DFT results

Pb2SnS2Se [I4/mmm] by SCAN → ΔEf -0.54 eV/atom
A15 trivanadium silicide [Pm-3n, #223] by r2SCAN → ΔEf -0.50 eV/atom [experimental value: formation enthalpy -150.62 kJ/mol, or -0.39028 eV/atom (298 K)]
RuIr [P-6m2, #187] by PET-OMAD-S (machine-learned potential) → ΔEf -0.02 eV/atom
CdSe (cadmium selenide) [P6_3/mmc, #194] by PBEsol → ΔEf -0.44 eV/atom [experimental value: CdSe (P63mc): formation enthalpy -136.4 kJ/mol]
MoVC2 [R3m, #160] by r2SCAN → ΔEf 0.16 eV/atom
HgAs2O6 [P-31m, #162] by LDA → ΔEf -1.33 eV/atom
WTaCSi [Pmm2, #25] by PET-OMat-S (machine-learned potential) → ΔEf -0.04 eV/atom
TiTaCo6 [P-6m2, #187] by BLYP (remark: doubtful: it includes the strain energy of another functional's geometry) → ΔEf -0.17 eV/atom
ZrTaC2 [P4/mmm] by PET-OMat-S (machine-learned potential) → ΔEf -0.80 eV/atom
BaCu2Se2 [I4/mmm, #139] by PW91 → ΔEf -0.91 eV/atom
NbRuPtAl [P4mm, #99] by LDA → ΔEf -0.65 eV/atom
TiMoN2 [P6_3/mmc, #194] by PET-OMat-S (machine-learned potential) → ΔEf -1.02 eV/atom
ScYAlN3 [P3m1, #156] by PW91 → ΔEf -1.50 eV/atom
ordered In0.25Ga0.5Al0.25P [P-42m, #111] by LDA → ΔEf -0.41 eV/atom
layered LiRhO2 by PBE → ΔEf -1.17 eV/atom
ordered Mg0.5Zn0.5Se [R-3m, #166] by MACE-MPA-0 (machine-learned potential) → ΔEf -0.82 eV/atom
TaWMoAl [F-43m] by SevenNet-l3i5 (machine-learned potential) → ΔEf -0.10 eV/atom
Zr3NbN4 [Pm-3m, #221] by r2SCAN → ΔEf -1.72 eV/atom
Al2PN [P-4m2] by r²SCAN+rVV10 → ΔEf -0.91 eV/atom
SrSn2Sb2 [P-3m1] by PBEsol → ΔEf -0.32 eV/atom
NbWCN [P3m1, #156] by PET-OMat-S (machine-learned potential) → ΔEf -0.35 eV/atom
B2 IrAl by RPBE → ΔEf -0.94 eV/atom [experimental value: formation enthalpy -0.9613 eV/atom (powder, direct synthesis calorimetry)]
TiTaVC2 [R3m] by PET-OMat-S (machine-learned potential) → ΔEf -0.61 eV/atom
ordered AgAl0.5In0.5Te2 [I-4, #82] by optB88-vdW → ΔEf -0.31 eV/atom
LaCu2 [P6/mmm, #191] by r²SCAN+SOC → ΔEf -0.20 eV/atom
Na2LiF3 [Immm, #71] by PET-MAD-S 1.6+D3(BJ) (machine-learned potential) → ΔEf -3.05 eV/atom
In2ScN3 [P-3m1, #164] by MACE-MPA-0 (machine-learned potential) → ΔEf -0.47 eV/atom
ordered CdS0.5Se0.5 [P-6m2, #187] by PBEsol → ΔEf -0.46 eV/atom
CsCl-type ruthenium monosilicide [Pm-3m, #221] by PET-OMat-S (machine-learned potential) → ΔEf -0.62 eV/atom [experimental value: RuSi (phase not stated): formation enthalpy -67 kJ/mol (298 K)]
KInS2 [R-3m, #166] by PET-OMat-S (machine-learned potential) → ΔEf -0.90 eV/atom
L12 Pt3Zn [Pm-3m] by PBE → ΔEf -0.32 eV/atom
TiNbAl2 [I4/mmm, #139] by r2SCAN → ΔEf -0.45 eV/atom